Calculated properties

stannite Cu₂HgSnSe₄ by LDA → volume per atom 24 Å³/atom [experiment: volume 24.25 Å³/atom (diffraction)]